| Compound | Space group | System | Method | Remark | Theoretical band gap E$_g$ [eV] | measured |
|---|---|---|---|---|---|---|
| CN | Pnnm | - | TPSS | - | 4.20 | - |
| NbLaMg$_2$O$_6$ | R3 | - | r2SCAN | - | 4.09 | - |
| gamma-CuTi | - | -1.5% (110) biaxial strain | r2SCAN-L | - | 0.00 | - |
| Ti$_3$MoSi$_4$ | Pmm2 | - | PBEsol | - | 0.00 | - |
| Ir4N | Pm-3m | on the lattice of Co4N | r2SCAN+SOC | - | 0.00 | - |
| VTaW$_2$C$_4$ | R$\bar{3}$m | - | HSE06 | - | 0.00 | - |
| ordered Cd$_{0.25}$Zn$_{0.75}$S | Amm2 | +1.6% (001) biaxial strain | HSE06 | - | 2.81 | Cd0.25Zn0.75S (alloy, P63mc): band gap = 3.2 eV (film, optical absorption) |
| SnSi7 | Cm | - | HSE06 | - | 0.79 | - |
| GaCo$_2$Ge$_2$ | P$\bar{3}$m1 | - | HSEsol | - | 0.00 | - |
| SnCuLaS$_3$ | Ama2 | - | r2SCANh+SOC | - | 2.04 | - |
| NbPt2Ni | I-4m2 | - | HSE06 | - | 0.00 | - |
| SnLi$_2$Na$_2$O$_4$ | C2/m | - | WC | - | 2.28 | - |
| PdWHf$_2$ | P4/mmm | - | PBEsol | - | 0.00 | - |
| CdZn$_2$Te$_3$ | Cmc2$_1$ | - | optB86b-vdW+U | - | 1.18 | - |
| CuPtPS$_2$ | Cmc2$_1$ | - | r2SCAN | doubtful: the gap is so narrow that the bands may be crossed or inverted | 0.14 | - |
| TaCu2Al3 | P4mm | - | rSCAN | - | 0.00 | - |